Computed values

crystal, space group, case, method, result, experiment
GeSn2SiO8, "Cmm2, No. 35", at the lattice parameters of HfSn2SiO8, DD-PBE0, calculated direct band gap 2.835 eV, -
cubic perovskite CsHgF3, Pm-3m, -2.4% biaxial strain in the (111) plane, PBEsol+D3(BJ), average volume per atom 18.0 A^3/atom, unstrained CsHgF3 (Pm-3m): volume = 19.09 Å³/atom (diffraction)
MgScTa, I4mm, on the lattice of MgScZr, PET-MAD-S 1.6 (machine-learned potential), lowest zone-center optical phonon frequency (negative if imaginary) 162.2 cm^-1, -
Hf6Nb2VIn3, Cmmm, -, GGA-PBEsol, average volume per atom 19.9 A^3/atom, -